DFT results

DFT (r2SCAN) run on BiSbTe3 (P21/m, monoclinic) finished: volume = 36.8 Å³ per atom
PET-MAD-S 1.6 (machine-learned potential) run on YZrCu2Sn2 (P-6m2, hexagonal) finished: volume = 20.4 Å³ per atom
MACE-MPA-0 (machine-learned potential) run on Y2LuAlO (P4/mmm, tetragonal), P = 10 GPa finished: volume = 19.0 Å³ per atom
hybrid DFT (HSE06) run on In3AlPSb3 (Amm2, orthorhombic) finished: volume = 31.1 Å³ per atom
hybrid DFT (HSE06) run on BaLaN (P4/nmm) finished: volume = 33.2 Å³ per atom
PET-OMAD-S (machine-learned potential) run on CaAuAs (I41md) finished: volume = 22.5 Å³ per atom
DFT (r2SCAN) run on MgHfAu2 (Fm-3m, cubic) finished: volume = 18.4 Å³ per atom
r2SCAN+SOC run on CaCu3Si (I4mm, tetragonal) finished: volume = 16.2 Å³ per atom
r2SCAN+D3(BJ) run on AgCu2SbTe4 (I-42m, tetragonal), +0.75% equibiaxial strain in (110) finished: volume = 29.2 Å³ per atom
rVV10 run on TaNbPt2S6Se2 (Cm, monoclinic) finished: volume = 20.4 Å³ per atom
optPBE-vdW run on In3AlSbAs3 (Cm, monoclinic) finished: volume = 29.9 Å³ per atom
MS0 run on TaNO (I41md, tetragonal), -1.5% equibiaxial strain in (001) finished: volume = 13.0 Å³ per atom [lab value: unstrained TaNO (P21/c): volume = 10.66 Å³/atom (diffraction)]
PET-MAD-S 1.6 (machine-learned potential) run on MgCdZnO3 (P3m1) finished: volume = 13.2 Å³ per atom
HSE12 run on MgGaAlSeS2Te (P1, triclinic), -1.6% equibiaxial strain in (001) finished: volume = 25.2 Å³ per atom
hybrid DFT (HSE06) run on Zr4AgIn (P2/m, monoclinic) finished: volume = 22.0 Å³ per atom
DFT (r2SCAN) run on Cs2TlCl5 (I4mm) finished: volume = 37.2 Å³ per atom [lab value: Cs2TlCl5 (Pnma): volume = 32.49 Å³/atom (diffraction)]